First-principles data

| formula | symmetry | case | theory | remark | result | observed |
|---|---|---|---|---|---|---|
| AuGaTe₂ | I4̄2d | - | PBEsol | - | cell volume per atom 29.5 Å^3/atom | - |
| Nb₁₀SnPb | C2/m | uniaxial strain ∥ [100]: -2.25% | r2SCAN+SOC | - | cell volume per atom 18.5 Å^3/atom | - |
| Cd₂MgSTe₂ | I4̄m2 | - | r²SCAN | - | lowest optical phonon frequency at Γ (imaginary shown as negative) 42.74 cm-1; mean κ_lat (T = 300 K) 5.701 W/m-K; 300 K lattice thermal conductivity (LTC) transverse to the c axis 6.434 W/m-K; average lattice thermal conductivity of the isotopically pure crystal at 300 K 5.840 W/m-K | - |
| MoNi₄ | R3̄m | - | MACE-MPA-0 (machine-learned potential) | - | cell volume per atom 12.0 Å^3/atom | MoNi4 (I4/m): volume = 11.66 Å³/atom (diffraction) |
| InCuS₂ | P3m1 | at the lattice parameters of YCuS₂ | HSE06 | without LO-TO splitting | maximum zone-center phonon frequency (no LO-TO splitting) 328 cm-1 | unstrained InCuS2 (I-42d): highest zone-centre phonon = 328 cm⁻¹ (infrared spectroscopy) |
| BaMgAg | P4/nmm | - | HISS | - | cell volume per atom 33.2 Å^3/atom | - |
| In₃GaAlP₅ | R3m | at the lattice parameters of In₃GaAlAs₅ | r²SCAN | - | calculated VBM–CBM gap 0.70 eV | - |
| Fr₂NbSeCl₅ | I4mm | - | PBEsol | - | lowest optical phonon frequency at Γ (imaginary shown as negative) 33.48 cm-1; average ε∞ 3.621; static refractive index n(0) averaged over directions 1.903; birefringence (ne − no) 0.091 | - |